| compound | symmetry | case | functional | atomic volume [Å3/atom] | measured |
|---|---|---|---|---|---|
| Ag<sub>2</sub>NiSn | Pmmn | at 20 GPa | DFT (PBEsol) | 14.3 | - |
| CdZnSe<sub>2</sub> | R3m | - | Stillinger-Weber (force field) | 25.1 | - |
| InGaNAs | Pm | - | PET-OMat-S (machine-learned potential) | 19.5 | - |
| chalcopyrite silver gallium ditelluride | - | - | DFT-LDA | 29.5 | volume 29.51 Å³/atom (diffraction) |
| gallium orthoniobate (GaNbO<sub>4</sub>) | Pmc2<sub>1</sub> | - | MACE-MPA-0 (machine-learned potential) | 12.8 | GaNbO4 (C2): volume 12.59 Å³/atom (diffraction) |
| InAlMgO<sub>4</sub> | R3m | - | DFT (PBEsol) | 11.2 | - |
| Y<sub>3</sub>AlO<sub>6</sub> | Cm | - | MACE-MPA-0 (machine-learned potential) | 14.7 | - |
| Hg<sub>6</sub>PAs<sub>3</sub> | R-3m | - | DFT (PBE) | 26.9 | - |
| HfZrTiTe<sub>6</sub> | P3m1 | +1.5% biaxial strain in the (0001) plane | PBE+D3(BJ) | 27.9 | - |
| In<sub>2</sub>PAs | P-4m2 | - | DFT (PBEsol) | 26.8 | - |
| SrPbHf<sub>2</sub>O<sub>6</sub> | P4<sub>2</sub>/mcm | - | DFT (PBEsol) | 13.5 | - |
| periclase (magnesium monoxide) | - | at 3 GPa | PET-OMAD-S (machine-learned potential) | 9.2 | MgO (Fm-3m) at ambient pressure: volume 9.33 Å³/atom (298 K, diffraction) |